{"formula": "GeSiN2O", "sg": "Cc", "xc": "GLLB-SC", "remark": "doubtful", "hole effective mass mh* harmonically averaged over directions [m_0]": 4.934}
{"formula": "MgSb2TiS6", "sg": "R3", "xc": "DFT-PBEsol", "crystallographic density Dx [g cm⁻³]": 3.913, "⟨dNN⟩ [Å]": 2.476, "lattice constant a [Å]": 6.604, "length of lattice vector c [Å]": 17.12, "mean distance between the antimony site and the 6 closest atoms [Å]": 2.708}
{"formula": "Si2GeSn", "sg": "P-4m2", "case": "(001)-plane biaxial strain: -1%", "xc": "DFT (LDA)", "lowest Γ-point phonon frequency excluding acoustic modes (imaginary reported as negative) [1/cm]": 71.01}
{"formula": "C1b MnAuSb", "xc": "DFT-PBEsol", "remark": "not the ground state", "crystallographic density Dx [g cm⁻³]": 9.740, "⟨dNN⟩ [Å]": 2.745, "lattice constant a [Å]": 6.340, "mean distance between the gold site and the 8 closest atoms [Å]": 2.745, "lab value": "a = 6.379 Å"}